First-principles data

| formula | space group | system | method | remark | result | measured |
|---|---|---|---|---|---|---|
| β-gallium(II) selenide | P6_3/mmc | 2D slab, 2 layers thick | PBE+D3(BJ) | - | theoretical smallest direct gap 1.582 eV | bulk GaSe (P63/mmc): smallest direct gap 1.97 eV (powder, diffuse reflectance) |
| W2MoSi3Ge3 | C2 | - | DFT-PBEsol | - | density 10.04 g/cm³; mean distance to the nearest neighbour 2.598 Å; lattice constant a 4.677 Å; lattice constant b 8.108 Å; lattice constant c 6.684 Å; β of the conventional cell 90.05 ° | - |
| orthorhombic tantalum(V) nitride(001) surface | Cmcm | 10.3 Å thick layer | DFT-PBE | - | mean distance to the nearest neighbour 1.960 Å; distance between the film's outermost nuclei 9.164 Å; shortest distance between two atoms 1.859 Å | - |
| rock-salt ZrN | Fm-3m | (001) surface, 13.8 Å film | DFT (r2SCAN) | doubtful: it includes the strain energy of another functional's geometry | surface energy 1.55 J/m² | - |
| monoclinic ZnHg3Cd4Te8 | C2 | - | PBEsol+D3(BJ) | doubtful: the gap is so narrow that the bands may be inverted | hole mass (harmonic mean over directions) 0.065 m_e | - |
| Ga3Te2Se | Cm | - | HSE06@PBE | - | theoretical smallest direct gap 1.192 eV | Ga3Te2Se (alloy, C2/m): band gap 1.78 eV (nanostructure, room-temperature photoluminescence) |
| tetragonal NaGaTe2(101) surface | I4/mcm | 13.0 Å thick layer | DFT-PBEsol | - | ionization energy 4.96 eV | - |
| Ge2SSe | P21/m | sheet, 3 layers | DFT-PBEsol | - | ionization energy 4.74 eV | Ge2SSe (alloy, Pnma): ionisation energy 5.6 eV (XPS) |